crystal & symmetry & case & functional & remark & result & expt. \\
\hline
orthorhombic Pd$_5$CoSi$_2$Ge & Amm2, no. 38 & - & PET-OMat-S (machine-learned potential) & - & V/N 14.3 A^3/atom & - \\
orthorhombic SnGeSi & Pmm2, no. 25 & -0.75% uniaxial strain along [001] & DFT (r2SCAN) & - & V/N 25.5 A^3/atom & - \\
orthorhombic Pd$_5$IrGeSi$_2$ & Amm2, no. 38 & - & PET-OMat-S (machine-learned potential) & - & Voigt–Reuss–Hill shear modulus 47.02 GPa; VRH Young's modulus 129.0 GPa; Poisson's ratio (Voigt–Reuss–Hill average) 0.372; v$_L$ (polycrystal) 4.666 km s⁻¹; v$_t$ (polycrystal) 2.107 km s⁻¹; Θ$_D$ (elastic) 287.7 K & - \\
ZrVO4 & P-3m1 & - & PBE+D3(BJ) & - & density 4.511 g/cm³; average nearest-neighbor distance 2.036 angstrom; a-axis length 3.126 angstrom; unit-cell parameter c 8.968 angstrom; average V-site bond length (6 nearest neighbors) 1.998 angstrom & - \\
Sc2AlGaP4 & P4/mmm & - & MS2 & - & density of states within about 0.2 eV of the Fermi energy 0.250 states/eV per atom & - \\
trigonal La$_5$YO$_9$ & P3m1, no. 156 & - & SevenNet-0 (machine-learned potential) & - & Voigt–Reuss–Hill shear modulus 23.86 GPa; VRH Young's modulus 66.84 GPa; elastic stiffness c11 176.7 GPa; elastic stiffness c12 123.3 GPa; elastic stiffness c13 78.84 GPa; elastic stiffness c33 127.7 GPa & - \\
K2Mn2Nb4O13 & C2/m & - & PBE+U & - & a-axis length 16.85 angstrom; b 3.931 angstrom; unit-cell parameter c 9.715 angstrom; lattice angle β of the conventional cell 100.4 ° & - \\
RbAgO & I4/mmm & started as I-4 & DFT (r2SCAN) & - & calculated band-gap energy 1.83 eV & - \\
monoclinic Pt$_5$Ni$_3$Ge$_2$Si$_6$ & Pm, no. 6 & +1.5% uniaxial strain along [100] & DFT (r2SCAN) & - & density of states within about 0.4 eV of the Fermi energy 0.287 states/eV per atom & - \\
MoSSe & - & sheet & DFT (PBE) & doubtful & direction-averaged hole mass m$_h$ (harmonic mean) 4.667 m_0 & - \\
tetragonal FePb$_2$ & P4$_2$/mnm, no. 136 & - & DFT (PBE) & - & density of states within about 0.2 eV of the Fermi energy 1.074 states/eV per atom; spin polarization P close to the Fermi level -59.29 %; max. atomic spin moment m$_s$ 1.651 μB & - \\
trigonal Sc$_2$AlN$_3$ & P$\bar{3}$m1, no. 164 & - & CHGNet 0.3.0+D3(BJ) (machine-learned potential) & - & V/N 10.1 A^3/atom & - \\
glaserite-type K$_3$NaSe$_2$O$_8$ & P$\bar{3}$m1, no. 164 & -3% uniaxial strain along [1-100] & DFT (r2SCAN) & without LO-TO splitting & highest optical phonon frequency at Γ 931 cm-1 & - \\
tetragonal Sr$_2$ZrSnO$_6$ & P4/mmm, no. 123 & - & DFT-LDA & - & direction-averaged hole mass m$_h$ (harmonic mean) 1.323 m_0 & - \\
rhombohedral zinc metasilicate & R3m, no. 160 & - & MACE-MPA-0+D3(BJ) (machine-learned potential) & - & Voigt–Reuss–Hill shear modulus 38.42 GPa; VRH Young's modulus 98.62 GPa; elastic stiffness c11 214.0 GPa; elastic stiffness c12 129.3 GPa; elastic stiffness c13 25.68 GPa; elastic stiffness c33 65.41 GPa & - \\
cubic AgCu$_2$In & F$\bar{4}$3m, no. 216 & - & PET-OMat-S (machine-learned potential) & - & lowest zone-center optical phonon frequency (negative if imaginary) 104.1 cm-1 & - \\
TaCu & R-3m & - & r2SCAN+rVV10 & - & density of states within about 0.2 eV of the Fermi energy 0.720 states/eV per atom & - \\
matlockite (PbFCl) & P4/nmm & at 1 GPa & HSE06@PBE & - & calculated direct band gap 4.508 eV & PbFCl (P4/nmm) at ambient pressure: band gap = 5.2 eV (single crystal, reflection spectroscopy) \\
Pb2TiNbO6 & P4/mmm & - & SevenNet-0 (machine-learned potential) & without LO-TO splitting & highest optical phonon frequency at Γ 592 cm-1 & - \\
delafossite copper scandium oxide & R$\bar{3}$m, no. 166 & - & RPBE & - & V/N 13.5 A^3/atom & volume = 12.75 Å³/atom (diffraction) \\
Zn2HfSnO6 & R3 & - & HSE06@PBE & - & calculated direct band gap 4.307 eV & - \\
monoclinic TiSi$_2$O$_6$ & C2, no. 5 & -1% uniaxial strain along [010] & DFT (r2SCAN) & - & maximum distance from Ti to its first-shell neighbors 1.812 angstrom; average strain perpendicular to the loading direction 0.051 % & - \\
rhombohedral BiRuO$_3$ & R3c, no. 161 & -1.5% biaxial strain in the (0001) plane & DFT (r2SCAN) & - & calculated band-gap energy 0.00 eV & - \\
Ni3AgInBi & P3m1 & - & DFT (PBE) & doubtful: it includes the strain energy of another functional's geometry & heat of formation 0.12 eV per atom & - \\